formula	symmetry	system	measured	method	remark	result
2H-silicon carbide	-	(0001) biaxial strain, ε = -1.5%	unstrained SiC (P63mc): volume 10.34 Å³/atom (diffraction)	GFN1-xTB (tight binding)	-	mean atomic volume 11.0 Å³/atom
WC-type molybdenum mononitride	P6̄m2	-1% [11̄00] uniaxial strain	-	PBEsol	without LO-TO splitting	top zone-centre optical mode 515 cm-1
TaTiGe2Si2	F222	-	-	PBE	without LO-TO splitting	top zone-centre optical mode 357 cm-1
wurtzite aluminum nitride	P6₃mc	(0001) biaxial strain, ε = +1.2%	unstrained AlN (hexagonal, P63mc): band gap 5.9 eV (293 K)	HSE06@PBE	-	calculated E_gap 5.27 eV
Hf₂N₂S	P6₃/mmc	-	-	LDA	doubtful: it includes the strain energy of another functional's geometry	formation energy per atom -2.12 eV/atom
YGaAlN₃	Cm	-	-	HSE06@PBE	-	calculated E_gap 3.67 eV
HfSiTe	-	sheet, +0.5% biaxial strain in its plane	-	r²SCAN	-	avg. NN distance rNN 2.770 angstrom; separation of the outermost nuclei along the surface normal 6.945 angstrom; minimum first-shell distance around Hf 2.780 angstrom; longest Hf–neighbour distance in the first coordination sphere 2.938 angstrom
ordered In₀.₅Al₀.₅As₀.₅Sb₀.₅	R3m	-	-	LDA	-	G_VRH 29.86 GPa; Hill Young's modulus EH 76.39 GPa; second-order elastic constant C11 103.8 GPa; second-order elastic constant C12 37.53 GPa; second-order elastic constant C13 31.46 GPa; second-order elastic constant C33 110.3 GPa
GaAlNP	P3m1	-	-	r2SCAN+rVV10	-	lowest q = 0 optical phonon frequency ν_opt (minus sign if imaginary) 116.8 cm-1
cubic perovskite barium zirconate	-	(110) biaxial strain, ε = +1.2%	unstrained BaZrO3 (Pm-3m): volume 14.73 Å³/atom (diffraction)	PET-MAD-S 1.6+D3(BJ) (machine-learned potential)	-	mean atomic volume 15.0 Å³/atom
HfSn2S6	C2/m	at 3 GPa	-	PET-OMat-S+D3(BJ) (machine-learned potential)	-	mean atomic volume 20.7 Å³/atom
YPt2CdP	P4/nmm	-	-	SevenNet-0 (machine-learned potential)	doubtful: it relaxed to a cell whose proportions differ from the given one's by over 8%	formation energy per atom -0.68 eV/atom
ordered H₂Mg₀.₅Zn₀.₅O₂	C2/m	-0.75% [010] uniaxial strain	-	HSE06@PBE	-	calculated lowest direct bandgap 5.367 eV
Hf3Si3N8	P-6	-	-	HSE06	-	calculated lowest direct bandgap 3.559 eV
cubic aluminum arsenide	-	(001) biaxial strain, ε = -1%	unstrained AlAs (zincblende, F-43m): static permittivity 10.1 (300 K)	PBE	-	static relative permittivity 11.5
RbAu3O2	P-3m1	-	-	LDA	-	hole effective mass (harmonic mean over directions) 0.624 m₀
Al₇P₃Sb₄	R3m	-	-	PBEsol	-	calculated E_gap 0.34 eV
Pb₂F₂ClBr	P4mm	+3% [100] uniaxial strain	-	PBE	-	electron band mass 0.45 m₀
CsZr2P2	I4/mmm	-	-	PBE	-	theoretical density 4.015 g/cm^3; avg. NN distance rNN 2.899 angstrom; lattice constant a 4.540 angstrom; unit-cell parameter c 15.14 angstrom; mean Zr-site bond distance (CN = 4) 2.605 angstrom
MgAg₂SiSe₄	I4̄	-	-	PBEsol	-	theoretical density 4.945 g/cm^3; avg. NN distance rNN 2.410 angstrom; lattice constant a 5.893 angstrom; unit-cell parameter c 11.29 angstrom; average distance from the Se site to its first coordination shell 2.296 angstrom
LaY₃O₆	Cm	-	-	PBEsol	-	hole effective mass (harmonic mean over directions) 1.028 m₀
ordered Sc₀.₅In₀.₂₅Al₀.₂₅N	P2/m	(001) biaxial strain, ε∥ = -1.5%, ε⊥ = 0	-	LDA	-	static relative permittivity 40.2
BaGeCO	R3m	-	-	PBE	-	electronic DOS in a window of about ±0.2 eV centered on the Fermi energy 1.261 states/eV per atom; mean Fermi speed 1.495 10⁵ m/s
Mg₃CuO₄	Pm3̄m	(001) biaxial strain, ε = +0.5%	-	optB88-vdW	-	electronic DOS in a window of about ±0.2 eV centered on the Fermi energy 0.170 states/eV per atom
CuGaBiI	P6₃mc	-	-	PBE	-	electronic DOS in a window of about ±0.2 eV centered on the Fermi energy 0.527 states/eV per atom
NbTi₂Si₆	C222	-1.5% [010] uniaxial strain	-	PBE	-	mean atomic volume 14.2 Å³/atom
fcc platinum	-	-	bulk modulus 279 GPa	PET-OMAD-S (machine-learned potential)	-	incompressibility 264 GPa
NbSiC₂	R3m	-	-	PBE	-	theoretical density 4.858 g/cm^3; avg. NN distance rNN 1.966 angstrom; lattice constant a 3.206 angstrom; unit-cell parameter c 16.70 angstrom; mean Nb-site bond distance (CN = 4) 2.088 angstrom
Nb₆CN₅	C2/m	-	-	PET-OMAD-S (machine-learned potential)	-	incompressibility 292 GPa
Al₇P₂As₅	R3m	-	-	GFN1-xTB (tight binding)	-	mean atomic volume 21.5 Å³/atom
ordered PtS₀.₅Se₁.₅	P3m1	+2.4% strain along the [112̄0] axis, no transverse cell relaxation	-	PBE	doubtful	electronic DOS in a window of about ±0.2 eV centered on the Fermi energy 0.212 states/eV per atom
BaSrZrSnO₆	F4̄3m	-	-	PBEsol	-	formation energy per atom -2.87 eV/atom